Volume: theory against experiment

### Ca3Si2As4 (P21/c)
| source | value | notes |
|---|---|---|
| r2SCAN | 23.78 Å³/atom | calculated |
| HSE06 | 23.84 Å³/atom | calculated |
| experiment | 23.92 Å³/atom | diffraction |

### Ba5Gd8Co4O21 (I4/m)
| source | value | notes |
|---|---|---|
| r2SCAN+U | 14.65 Å³/atom | calculated |
| experiment | 14.65 Å³/atom | 298 K, diffraction |

### Tm3InN (Pm-3m)
| source | value | notes |
|---|---|---|
| r2SCAN+rVV10 | 20.53 Å³/atom | calculated |
| r2SCAN | 20.77 Å³/atom | calculated |
| PBE | 21.16 Å³/atom | calculated |
| experiment | 20.87 Å³/atom | diffraction |

### NaBi2Sb3O11 (Pn-3)
| source | value | notes |
|---|---|---|
| r2SCAN | 12.71 Å³/atom | calculated |
| experiment | 12.58 Å³/atom | 293 K, diffraction |

### fluoro-tremolite Ca2Mg5Si8O22F2
| source | value | notes |
|---|---|---|
| r2SCAN | 11.55 Å³/atom | calculated |
| experiment | 11.51 Å³/atom | diffraction |

### C12H12F6N4Si (P-1)
| source | value | notes |
|---|---|---|
| r2SCAN+rVV10 | 8.9 Å³/atom | calculated |
| experiment | 9.23 Å³/atom | 293 K, diffraction |

### C6H14O6 (P21)
| source | value | notes |
|---|---|---|
| r2SCAN+rVV10 | 7.32 Å³/atom | calculated |
| experiment | 7.64 Å³/atom | 100 K, diffraction |

### Gd3Co (Pnma)
| source | value | notes |
|---|---|---|
| r2SCAN | 26.73 Å³/atom | calculated |
| experiment | 26.57 Å³/atom | diffraction |